Simulation summary

## BiSb3Te6 (space group Pm), sheet, 1 layer
PBE+D3(BJ) results
EA: 4.19 eV

## W2B (space group I4/mcm)
DFT (PBEsol) results
a-axis lattice constant: 5.548 Å
c: 4.743 Å
observed: a = 5.564, c = 4.74 Å (γ, tetragonal)

## luzonite-type In0.25Ga0.75As, neutral antisite As on the In sublattice (As_In), calculated in a cell of 32 atoms
DFT (PBE) results
average outward relaxation of the first-neighbor shell around the defect: -0.006 Å
maximum displacement of a host atom from its unrelaxed position: 0.013 Å

## MoP (space group P-6m2), (11-20) surface, 8.1 Å film
RPBE results
D(E) averaged from about 0.2 eV below to about 0.2 eV above EF: 0.946 states/eV per atom

## AuCuSn2 (space group P312), (11-20) surface, 7.3 Å film
DFT (PBEsol) results
D(E) averaged from about 0.2 eV below to about 0.2 eV above EF: 0.502 states/eV per atom

## Bi3SbTe6, neutral antisite Sb on the Bi sublattice (Sb_Bi) (site 2 of 3) in a sheet, calculated in a cell of 20 atoms
DFT (PBE) results
vertical height h between the lowest and highest atoms: 7.547 Å
average outward relaxation of the first-neighbor shell around the defect: -0.055 Å
maximum displacement of a host atom from its unrelaxed position: 0.085 Å

## In2CS (space group P3m1)
PET-MAD-S 1.6+D3(BJ) (machine-learned potential) results
lowest optical-branch frequency at the BZ center (negative for an imaginary mode): 70.82 1/cm

## WTe2 (space group R3m)
DFT (PBE) results
computed minimum direct band gap: 0.985 eV

## cubic CuTi2S4
DFT (PBEsol) results
mean atomic volume: 17.2 Å³ per atom
observed: volume 17.89 Å³/atom (293 K, diffraction)

## tetragonal YOF (100) (space group P4/nmm), 3.8 Å slab
DFT (r2SCAN) results
EA: 1.13 eV

## rutile WO2 (001), 4.1 Å slab
DFT (PBE) results
D(E) averaged from about 0.2 eV below to about 0.2 eV above EF: 0.292 states/eV per atom

## Zn5Se3Te2 (space group Imm2), (100) surface, 6.2 Å film
DFT (PBEsol) results
⟨dNN⟩: 2.439 Å
extent of the slab's atomic coordinates along the surface normal: 4.682 Å
minimum atomic pair distance r_min: 2.385 Å